First-principles data

Within r2SCAN meta-GGA, Th3HfO8 in Pm-3m, No. 221 is found to have a formation energy per atom of -4.00 eV/atom.
Within r2SCAN+rVV10, CsB2C4N in P3 is found to have a formation energy per atom of -0.43 eV/atom.
Within r2SCAN meta-GGA, BiCdSbO6 in P312, No. 149 is found to have a formation energy per atom of -1.25 eV/atom.
Within r2SCAN+rVV10, RbPt2IrSe6 in P-31m, No. 162 is found to have a formation energy per atom of -0.59 eV/atom.
GeSi3C4 in P63mc, No. 186 was studied in r2SCAN+rVV10, where its formation energy per atom equals -0.15 eV/atom.
dilithium molybdate (Li2MoO4) in Pnma, No. 62 was studied in r2SCAN+U+rVV10, where its formation energy per atom equals -2.15 eV/atom. Measurements on Li2MoO4 (R-3) find a formation enthalpy of -363.36 kcal/mol (298 K).
Within r2SCAN meta-GGA, Ta3Co2Pd2 in I4/mmm (no spin) is found to have a formation energy per atom of -0.15 eV/atom.
Within r2SCAN meta-GGA, orthorhombic barium chloride is found to have a formation energy per atom of -2.95 eV/atom. Experiment gives it a formation enthalpy of -858.5 kJ/mol, or -2.966 eV/atom (298 K, experimental value from the JANAF tables).
Within r2SCAN meta-GGA, LuPaO4 in R-3m, No. 166 is found to have a formation energy per atom of -3.96 eV/atom.
KPt2Hg4 in P4/mmm was studied in r2SCAN meta-GGA, where its formation energy per atom equals -0.05 eV/atom.
zinc thiogallate (ZnGa2S4) in Fd-3m, No. 227 was studied in r2SCAN meta-GGA, where its formation energy per atom equals -0.78 eV/atom.
Within r2SCAN+rVV10, Sr4Bi2O in P21/c is found to have a formation energy per atom of -1.69 eV/atom.
Y17Zr2N21 in Pmmm, No. 47 was studied in r2SCAN meta-GGA, where its formation energy per atom equals -1.84 eV/atom.
Within r2SCAN+rVV10, K2TeOF4 in Cmcm, No. 63 is found to have a formation energy per atom of -2.48 eV/atom.
Within r2SCAN+rVV10, K3BaSrBi3S8 in R-3m, No. 166 is found to have a formation energy per atom of -1.33 eV/atom.
Within r2SCAN meta-GGA, MnCo2Sn3 in Cmmm is found to have a formation energy per atom of -0.01 eV/atom.
CsLiO in P4/nmm, No. 129 was studied in optB86b-vdW, where its formation energy per atom equals -1.56 eV/atom.
Within revTPSS, Y3Sc2Ge3 in P63/mcm, No. 193 is found to have a formation energy per atom of -0.95 eV/atom.
LiTlZn2S4 in I-42m, No. 121 was studied in r2SCAN+rVV10, where its formation energy per atom equals -0.86 eV/atom.
Mg7Be16N15 in C2/m, No. 12 was studied in SCAN, where its formation energy per atom equals -1.20 eV/atom.
Within DFT (PBEsol), TiCrCo2Si2 in Pmn21 is found to have a formation energy per atom of -0.66 eV/atom.
Within r2SCAN meta-GGA, Sr2ScHf2ON4 in R3m is found to have a formation energy per atom of -2.00 eV/atom.
Within r2SCAN+rVV10, K5As4 in I41/a, No. 88 is found to have a formation energy per atom of -0.48 eV/atom. Experiment gives K5As4 (C2/m) a formation enthalpy of -452.7 kJ/mol (298 K).
FrRb11(OCN)12 in C2, No. 5 was studied in r2SCANh, where its formation energy per atom equals -1.07 eV/atom.
Within r2SCAN+rVV10, LaIr3 in P63/mmc, No. 194 is found to have a formation energy per atom of -0.56 eV/atom.
Within r2SCAN+rVV10, CsYIr4Ge4 in P4/mmm, No. 123 is found to have a formation energy per atom of -0.57 eV/atom.
Within r2SCAN+rVV10, ScHfAsP in P63/mmc is found to have a formation energy per atom of -1.50 eV/atom.
Within r2SCAN+U, MnTa(PO4)3 in R-3, No. 148 is found to have a formation energy per atom of -2.53 eV/atom.
Within r2SCAN meta-GGA, MgB2C2 in Cmce, No. 64 is found to have a formation energy per atom of -0.23 eV/atom.
Within HSE06 hybrid DFT, SnGe5Si2 in I-4 is found to have a formation energy per atom of 0.04 eV/atom.
CaCu15ZnGa15Te32 in P1, No. 1 was studied in r2SCAN meta-GGA, where its formation energy per atom equals -0.38 eV/atom.
Within r2SCAN meta-GGA, Y3Pt in Pnma, No. 62 is found to have a formation energy per atom of -0.76 eV/atom.